Crystal & Symmetry & Case & Theory & Volume per atom [Å^3/atom] & experiment \\
\hline
FeI$_2$ (ferrous iodide) & P$\bar{3}$m1 & - & PBE & 35 & - \\
KSi$_2$O$_3$N & P2$_1$ & - & r2SCAN & 15 & - \\
Cr$_5$O$_8$ & P$\bar{1}$ & - & r2SCAN & 10 & - \\
HfNbGaC & R3m & - & r2SCAN & 15 & - \\
BiBO$_3$ (bismuth orthoborate) & R3 & - & r2SCAN+rVV10 & 13 & BiBO3 (P21/c): volume 13.07 Å³/atom (diffraction) \\
Cs$_2$Sn$_2$Se$_5$ & I$\bar{4}$2m & - & r2SCAN+rVV10 & 39 & - \\
TiRuO$_4$ & Pbcn & - & r2SCAN+U & 10 & - \\
TbInF$_6$ & Fm$\bar{3}$m & - & r2SCAN & 19 & - \\
Rb4BaU3O12 & Fmm2 & no spin & r2SCAN+rVV10 & 19 & - \\
Ta$_5$ReOs$_4$ & R$\bar{3}$m & non-spin-polarized & PBE & 16 & - \\
Zr$_4$MoSiB$_2$ & I4/mcm & - & r2SCAN & 16 & - \\
CaFeO(PO4) & C2/c & - & r2SCAN & 11 & - \\
AcAlCl$_6$ & P$\bar{4}$ & - & r2SCAN+rVV10 & 34 & - \\
Sc$_3$MgN & Pm$\bar{3}$m & - & PBE & 18 & - \\
Ta$_4$Co$_7$Si$_6$ & Im$\bar{3}$m & - & PBE & 13 & - \\
CsCo$_4$S$_4$I & Cmmm & - & r2SCAN & 23 & - \\
Li$_2$SiF$_6$ (lithium fluorosilicate) & P2$_1$2$_1$2 & - & PBE & 10 & - \\
AgNbF$_6$ & R$\bar{3}$ & - & r2SCAN & 16 & - \\
SbAsO$_3$ & P2$_1$/c & - & PBE & 21 & - \\
Ba$_2$BiAt & R$\bar{3}$m & - & r2SCAN+rVV10 & 48 & - \\
RbNaIn$_2$Te$_4$ & I422 & - & r2SCAN+rVV10 & 34 & - \\
NdHO (neodymium hydride oxide) & Pnma & - & r2SCAN & 12 & - \\
Ba$_2$CuGaS$_4$ & Fddd & - & PBE & 25 & - \\
Co$_2$SeS$_3$ & Pm & - & r2SCAN & 15 & - \\
BrF$_5$ (bromine(V) fluoride) & Pnma & - & r2SCAN & 15 & - \\
K2GdCuMo2O10 & P-1 & - & HSE06 & 16 & - \\
(CNCl)$_4$(CCl$_4$) & I$\bar{4}$ & - & r2SCAN+rVV10 & 23 & - \\
CaIr$_2$B$_2$ & Fddd & - & PBE & 15 & volume 14.59 Å³/atom (diffraction) \\
LuCmO$_3$ & Cm & - & r2SCAN & 14 & - \\
Be$_2$(BO$_3$)(HF$_2$) & R32 & - & r2SCAN & 12 & - \\
LuAgBr$_4$ & P2/c & - & r2SCAN+rVV10 & 29 & - \\
ScMgRuH$_6$ & F$\bar{4}$3m & - & r2SCAN & 8 & - \\